Calculated properties

Measurements on ZrN (Fm-3m) find a shear modulus of 153 GPa (rock salt, average shear modulus), a Young's modulus of 495 GPa (fcc), a C11 of 471 GPa (rock salt), a C12 of 88 GPa (295 K, neutron scattering) and a C44 of 138 GPa (295 K, neutron scattering). r²SCAN gives rock salt zirconium mononitride (Fm-3m) an average DOS within approximately ±0.4 eV of the Fermi level of 0.327 states/eV per atom, a G_VRH of 157.5 GPa, a polycrystalline Young's modulus (Hill) of 394.3 GPa, a second-order elastic constant C11 of 554.4 GPa, a second-order elastic constant C12 of 119.4 GPa and a second-order elastic constant C44 of 126.7 GPa.

Experiment gives CoAl (Pm-3m) a = 2.863 Å (B2) and a density of 6.07 g/cm³ (pycnometric). PBEsol gives B2 cobalt aluminide a length of lattice vector a of 2.830 angstrom, a ρ of 6.296 g/cm3, a ⟨d_NN⟩ of 2.451 angstrom and a minimum interatomic distance of 2.451 angstrom.

rev-vdW-DF2 predicts that a neutral Se-on-S antisite in NbPtSSe3 (P3m1) (24-atom cell) has an average DOS within approximately ±0.4 eV of the Fermi level of 0.444 states/eV per atom.

PBEsol gives neutral antisite Te on the Hg sublattice in HgZn2SeTe2 (P3m1) (24 atoms per supercell) (remark: doubtful: the moment doesn't fit the electron count, so bands are partly filled on this k-mesh) a net spin magnetic moment per cell of 1.889 μB and a maximum local spin moment of 0.360 μB.

PBEsol gives NbWMo(010) surface (Fmm2) (slab thickness = 4.5 Å) a workfunction of 4.57 eV.

revPBE predicts that zinc-blende AlP (F-43m) has an atomic volume of 21.2 Å3/atom.

PW91 gives Ga5P4As(100) surface (Imm2) (slab thickness = 3.9 Å) a conduction band minimum below the vacuum level of 3.70 eV.

Experimentally, Lu (P63/mmc) has a = 3.505, c = 5.549 Å and a density of 9.85 g/cm³ (at STP). PBEsol predicts that hexagonal close-packed lutetium has a length of lattice vector a of 3.449 angstrom, a c of 5.358 angstrom, a ρ of 10.53 g/cm3, a ⟨d_NN⟩ of 3.338 angstrom and a minimum interatomic distance of 3.338 angstrom.